Computed values

| formula | symmetry | system | theory | remark | result | expt. |
|---|---|---|---|---|---|---|
| LiGe$_{2}$ | R$\bar{3}$m, no. 166 | +3% uniaxial strain along [0001], other dimensions held | DFT (LDA) | - | electronic DOS in a window of about ±0.2 eV centered on the Fermi energy 0.339 states/eV per atom; Fermi velocity averaged over the Fermi surface 7.555 10⁵ m/s; elastic strain energy 2.519 meV atom⁻¹; uniaxial stress (tension positive) 1.466 GPa | - |
| Pd$_{6}$Cu$_{2}$B | Fm$\bar{3}$m, no. 225 | on the lattice of Pd6Ag2B | DFT (LDA) | - | electronic DOS in a window of about ±0.2 eV centered on the Fermi energy 0.534 states/eV per atom | - |
| BaPbAs | P2$_{1}$/m, no. 11 | on the lattice of BaSbAs | DFT (PBEsol) | doubtful | electronic DOS in a window of about ±0.2 eV centered on the Fermi energy 0.631 states/eV per atom | - |
| L12 Fe$_{3}$Ge | - | +2% uniaxial strain along [001] | hybrid DFT (HSE06) | - | electronic DOS in a window of about ±0.2 eV centered on the Fermi energy 0.233 states/eV per atom; spin polarization near the Fermi level -2.53 %; highest spin magnetic moment among all atomic sites 2.847 μB | unstrained Fe3Ge (Pm-3m): ordered moment = 2.2 μB (for Fe, magnetization and Mossbauer spectroscopy) |